Computed values

rhombohedral SiBr3 (space group R-3, rhombohedral) (at 4 GPa) was studied in HSE06+D3, where its relative volume change equals -25.45 %.
Within MS-PBEl, cubic Ti2C (space group Fd-3m, cubic) is found to have a DOS within ~0.4 eV of EF of 0.524 states/eV per atom.
hexagonal CdSe (space group P63/mmc, hexagonal) was studied in r2SCAN (remark: doubtful: it includes the strain energy of another functional's geometry), where its ΔHf equals -0.6 eV/atom. Experimentally, CdSe (α, P63mc) has a formation enthalpy of -143.8 kJ/mol (298.15 K, second law evaluation, transpiration vapour pressure).
Hg4Se3Te (space group Cm) was studied in MACE-MPA-0 (machine-learned potential), where its lowest zone-centre optic mode frequency (negative when imaginary) equals 16.44 1/cm.
Within HSE06, rhombohedral MgSiN2 (space group R-3m, rhombohedral) is found to have a mean atomic volume of 13 Å³/atom.
tetragonal Pb3SnSeTe3 (space group P4/mmm, tetragonal) (+1% biaxial strain in the (001) plane) was studied in HSE06, where its theoretical Eg equals 0.2 eV.
Within mTASK, tetragonal BaScSe2F (space group P4/mmm, tetragonal) is found to have an electron band mass of 0.44 mₑ.
Within r2SCAN, Li2YBiTe4 (space group P2/m) is found to have a theoretical density of 5.778 g/cm³, an average distance from each atom to its closest neighbor of 3.071 Å, an a-axis lattice constant of 7.537 Å, a b-axis length of 4.376 Å, a c-axis length of 7.610 Å and a β angle of the conventional unit cell of 109.7 degrees.
Within HSE06, trigonal Na3BrF2 (space group P-3m1, trigonal) is found to have a ΔHf of -2.3 eV/atom.
Within PBEsol, tetragonal GaIn4N5 (space group I-4m2, tetragonal) (on the lattice of ScIn4N5) is found to have a theoretical Eg of 0.0 eV. Experiment gives Ga0.2In0.8N (alloy, P63mc) a band gap of 0.98 eV (film, 10 K, photoluminescence).
monoclinic Hg6Se4TeS (space group Cm, monoclinic) was studied in PBEsol+D3(BJ) (remark: doubtful: it includes the strain energy of another functional's geometry), where its ΔHf equals -0.1 eV/atom.
Within SevenNet-0 (machine-learned potential), NiZnGe (space group Pmmm) is found to have a ΔHf of -0.2 eV/atom.